Simulation summary

Compound, Space group, System, Method, Remark, Result, expt.
HfZr4C4P, I4/mmm, -, SevenNet-l3i5 (machine-learned potential), -, volume per atom 14.2 Å³/atom, -
Al6NP4As, P3m1, at 4 GPa, DFT (PBEsol), -, optical transition energy (median) 4.821 eV, -
Ge2S3H2, R-3, "+1.5% biaxial strain in the (0001) plane, other dimensions held", evGW@r2SCAN, -, calculated direct band gap 5.473 eV, -
cesium copper thallium fluoride Cs2CuTlF6, Fm-3m, -, hybrid DFT (HSE06), -, total magnetic moment per atom 0.20 μB/atom, -
Au-Cu compound AuCu, Pm-3m, -, EAM (force field), -, volume per atom 14.2 Å³/atom, AuCu (P4/mmm): volume 14.39 Å³/atom (diffraction)
Zr3SiN, Cmcm, -, PET-OMat-S (machine-learned potential), without LO-TO splitting, maximum zone-center phonon frequency (no LO-TO splitting) 495 cm^-1, -
gadolinium niobate (GdNbO4), I4_1/a, -, PBE0, -, maximum spin magnetic moment on a single atom 6.842 Bohr magnetons, -
Nb-Ni compound Nb7Ni6, R-3m, -, DFT (PBEsol), -, DOS near E_F (about ±0.4 eV) 1.012 states/eV per atom, -
reidite (zirconium orthosilicate), -, at a pressure of 16 GPa, hybrid DFT (HSE06), -, calculated direct band gap 6.368 eV; optical transition energy (median) 12.29 eV, -
inverse spinel ferroferric oxide, -, "+2% strain along [110], no Poisson relaxation", DFT (r2SCAN), -, average nearest-neighbor distance 1.937 angstrom; shortest Fe nearest-neighbour distance 1.886 angstrom; distance from Fe to its farthest first-shell neighbor 2.081 angstrom, -
In2Al3N4P, I-4m2, -, PET-OMAD-S (machine-learned potential), -, volume per atom 13.7 Å³/atom, -
cesium gold rhodium chloride Cs2AuRhCl6, Fm-3m, -, rSCAN, -, threshold energy for strong absorption (10 per micrometer) 1.385 eV; optical reflectance for 589 nm light 47.53 %; refractive index at a wavelength of 589 nm 2.066; k at 589 nm 2.520; refractive index at a wavelength of 193 nm 1.779; k at 193 nm 0.267, -
Ni-Cu compound Ni2Cu3, Immm, (100) plane strained biaxially by -1%, AM05, -, calculated bandgap energy 0.00 eV, -
barium manganese iron oxide Ba3Mn2FeO9, P3m1, (0001) plane strained biaxially by -1.5%, DFT (r2SCAN), -, DOS near E_F (about ±0.4 eV) 0.435 states/eV per atom; spin polarization near E_F 30.55 %; maximum spin magnetic moment on a single atom 3.503 Bohr magnetons; E(ε) − E(0) 6.472 meV/atom; average of the two in-plane principal stresses (tension taken as positive) -5.440 GPa, -
anticotunnite magnesium silicide, -, at a pressure of 4 GPa, r2SCAN+rVV10, -, DOS near E_F (about ±0.4 eV) 0.157 states/eV per atom, -
Th2NiSnN2As2, P-4m2, -, hybrid DFT (HSE06), -, DOS near E_F (about ±0.2 eV) 0.027 states/eV per atom, -
Ta-Ga compound Ta5Ga6, Cmmm, at a pressure of 20 GPa, DFT (PBEsol), -, DOS near E_F (about ±0.4 eV) 0.397 states/eV per atom, -
orthorhombic perovskite SZO, Pnma, +2.4% uniaxial strain parallel to [100], DFT (r2SCAN), -, volume per atom 14.0 Å³/atom, unstrained SrZrO3 (Pnma): volume 13.79 Å³/atom (diffraction)
Sc5Ir6Al, Immm, -, DFT (PBEsol), -, calculated bandgap energy 0.00 eV, -
VTeS, P2/m, (010)-layered antiferromagnetic order, DFT (r2SCAN), -, total magnetic moment per atom 0.02 μB/atom, -
Ag-Ni-In compound Ag12NiIn3, P4/mmm, +2.4% uniaxial strain parallel to [001], DFT (PBEsol), -, calculated bandgap energy 0.00 eV, -
Ti2SbBi, R-3m, -, hybrid DFT (HSE06), without LO-TO splitting, maximum zone-center phonon frequency (no LO-TO splitting) 246 cm^-1, -
Y4SnPTe2, Imma, "C2/m-type order, 46% pairs of dissimilar atoms", DFT (r2SCAN), -, E_f -1.53 eV/atom, -
chromium monosulfide (CrS), P6_3/mmc, (0001) plane strained biaxially by -1.2%, hybrid DFT (HSE06), -, DOS near E_F (about ±0.2 eV) 0.398 states/eV per atom; maximum spin magnetic moment on a single atom 2.945 Bohr magnetons, "unstrained CrS (C2/c): ordered moment 3.4 μB (for Cr, 77 K)"
tetragonal bismuth oxide bromide, P4/nmm, (001) plane strained biaxially by -1.5%, HSE06+D3, -, calculated direct band gap 3.758 eV; optical transition energy (median) 6.907 eV; E(ε) − E(0) 4.874 meV/atom; average of the two in-plane principal stresses (tension taken as positive) -2.389 GPa, "unstrained BiOBr (P4/nmm): smallest direct gap 3.0 eV (293 K, optical absorption)"
Au-Cu-In compound AuCu4In, Cmmm, -, r2SCAN+rVV10, -, DOS near E_F (about ±0.2 eV) 0.283 states/eV per atom, -
Sn3TaTeSe7, Pm, -, TASK, -, DOS near E_F (about ±0.4 eV) 0.260 states/eV per atom, -
MnCu2TeO6, R3, -, MS-PBEl, -, DOS near E_F (about ±0.2 eV) 0.630 states/eV per atom; spin polarization near E_F -50.92 %; maximum spin magnetic moment on a single atom 2.670 Bohr magnetons, -
lanthanum ruthenium platinum silicide LaRuPtSi2, P4/nmm, -, r2SCAN+rVV10, -, DOS near E_F (about ±0.2 eV) 0.408 states/eV per atom, -
potassium thallium indium fluoride KTlInF7, Immm, "Imm2-type order, 100% pairs of dissimilar atoms", DFT (r2SCAN), -, volume per atom 15.8 Å³/atom, -
La5PSb4, I4/mmm, -, GAM, -, E_f -0.85 eV/atom, -
Ga7AlTeSe7, P3m1, -, MACE-MPA-0+D3(BJ) (machine-learned potential), -, E_f -0.57 eV/atom, -